## Pb<sub>2</sub>BiNbO<sub>6</sub> (Amm2)
PBE results
remark: without LO-TO splitting
highest optical phonon frequency at Γ: 786 cm⁻¹

## ordered ZnS<sub>0.6</sub>Se<sub>0.4</sub> (R3m), -1% [1-100] uniaxial strain
PET-MAD-S 1.6 (machine-learned potential) results
volume: 20.7 Å3/atom

## AlGa<sub>2</sub>N<sub>3</sub> (Fmm2)
rVV10 results
remark: doubtful: it relaxed to a cell whose proportions differ from the given one's by over 8%
m<sub>h</sub>* (harmonic average over directions): 1.156 m0

## K<sub>2</sub>TeCl<sub>6</sub> (Fm-3m), keeping the Tl<sub>2</sub>TeCl<sub>6</sub> lattice
HSE06@PBE results
calculated band gap: 2.96 eV

## TaSnS4, sheet
PBE results
work function φ: 5.62 eV

## La2TiGaS6 (Fm-3m)
SevenNet-l3i5 (machine-learned potential) results
remark: without LO-TO splitting
highest optical phonon frequency at Γ: 423 cm⁻¹

## ordered Sc<sub>0.75</sub>In<sub>0.25</sub>N (Cmmm), -2.4% biaxial strain parallel to (001)
PBEsol results
unit-cell parameter a: 6.194 Å
unit-cell parameter b: 8.849 Å
c-axis length: 3.241 Å
calculated density: 5.715 g/cm³
⟨d<sub>NN</sub>⟩: 2.195 Å
minimum first-shell coordination distance d<sub>min</sub> of N: 2.153 Å

## ZnGeN<sub>2</sub> (P2<sub>1</sub>/c)
PET-OMat-S+D3(BJ) (machine-learned potential) results
formation enthalpy: -0.25 eV/atom

## Ta2O5 (Cmmm), +0.8% uniaxial strain along [100]
PBEsol results
volume: 13.9 Å3/atom
measured: unstrained Ta2O5 (Pmmm): volume = 12.73 Å³/atom (diffraction)

## HfRu2IrO8 (Pmmm), +1.5% biaxial strain in the (100) plane
PBEsol results
density of states within about 0.4 eV of the Fermi energy: 0.596 states/eV per atom

## GaSn (I-4m2)
r2SCAN results
remark: without LO-TO splitting
highest optical phonon frequency at Γ: 143 cm⁻¹

## ordered Ga<sub>0.5</sub>Al<sub>0.5</sub>N (P3m1), -0.75% [0001] uniaxial strain
PET-OMat-S (machine-learned potential) results
remark: without LO-TO splitting
highest optical phonon frequency at Γ: 695 cm⁻¹

## Rb<sub>2</sub>Pd<sub>3</sub>Se<sub>4</sub> (Fddd)
r2SCAN results
calculated band gap: 1.09 eV

## KZn2Al2 (I4/mmm)
PET-OMat-S (machine-learned potential) results
remark: doubtful: it relaxed to a cell whose proportions differ from the given one's by over 8%; without LO-TO splitting
highest optical phonon frequency at Γ: 264 cm⁻¹

## Fe<sub>4</sub>Co<sub>3</sub>Ni (P4/mmm), ordering with P4/mmm symmetry, 50% of pairs unlike
PET-OMat-S (machine-learned potential) results
volume: 11.5 Å3/atom

## ordered Zn<sub>0.5</sub>Hg<sub>0.5</sub>S (P-4m2), -0.75% [100] uniaxial strain
PBE results
volume: 23.5 Å3/atom